Computed values

In the lab, CuGeO3 (Pmma) shows a band gap of 3.5 eV (orthorhombic chain germanate, optical absorption). HSE12s gives orthorhombic CuGeO3 (space group Pmma) (remark: not the ground state) a theoretical largest gap near E_F of 3.904 eV, a theoretical occupied-unoccupied gap of 3.904 eV and a largest atomic spin magnetic moment of 0.830 Bohr magnetons.
GGA-PBEsol predicts that ordered Cs0.2Rb0.8Br (space group Immm) has a theoretical largest gap near E_F of 4.216 eV and a theoretical occupied-unoccupied gap of 4.216 eV.
HSE06 hybrid DFT gives a neutral S vacancy (site 3 of 5) in a sheet of Hf2TiS5Se (27-atom cell) (remark: doubtful) a theoretical largest gap near E_F of 0.677 eV.
MVS predicts that a neutral boron monovacancy (V_B) in Ga2Al3BN6 (space group R3) (48-atom cell) has a theoretical largest gap near E_F of 3.144 eV and a theoretical occupied-unoccupied gap of 0.638 eV.
HISS predicts that CsC2N5 (space group C2/c) has a theoretical largest gap near E_F of 6.550 eV and a theoretical occupied-unoccupied gap of 6.550 eV.
DFT-LDA gives a 2D sheet of InGa5Te3Se3 a theoretical largest gap near E_F of 1.609 eV and a theoretical occupied-unoccupied gap of 1.609 eV.
When NiMoO4 (P2/c) is measured, the band gap is 1.7 eV (polycrystal, 295 K, optical reflectance edge). When NiMoO4 (C2/m) is measured, the ordered moment is 1.62 μB (for Ni, 1.5 K, neutron powder diffraction). HSE06 hybrid DFT predicts that wolframite-type nickel(II) molybdate (remark: not the ground state) has a theoretical largest gap near E_F of 3.104 eV, a theoretical occupied-unoccupied gap of 3.104 eV and a largest atomic spin magnetic moment of 1.746 Bohr magnetons.
r2SCAN+rVV10 gives germanium replacing aluminum (Ge_Al) in BaAl2Ti2O8 (space group P-3) (1 in 4) a theoretical largest gap near E_F of 4.666 eV and a theoretical occupied-unoccupied gap of 0.000 eV.
DFT-LDA gives ordered SnS0.5Se0.5 (space group R3m) a theoretical largest gap near E_F of 0.264 eV and a theoretical occupied-unoccupied gap of 0.264 eV.
HSE06 hybrid DFT gives a neutral arsenic monovacancy (V_As) (site 1 of 2) in Ga6AlP5As2 (space group Cm) (42-atom cell) a theoretical largest gap near E_F of 0.886 eV, a theoretical occupied-unoccupied gap of 0.492 eV, a total spin moment m_s of the cell of 1 Bohr magnetons and a largest atomic spin magnetic moment of 0.193 Bohr magnetons.
HISS gives hafnium replacing zirconium (Hf_Zr) in Cs2ZrSe3 (space group Cmcm) (1 in 4) a theoretical largest gap near E_F of 2.630 eV and a theoretical occupied-unoccupied gap of 2.630 eV.
r2SCAN meta-GGA gives a neutral cadmium monovacancy (V_Cd) (site 4 of 7) in Cd7SSe2Te4 (space group Cm) (28-atom cell) (remark: doubtful: the moment doesn't fit the electron count, so bands are partly filled on this k-mesh) a theoretical largest gap near E_F of 1.122 eV and a theoretical occupied-unoccupied gap of 0.000 eV.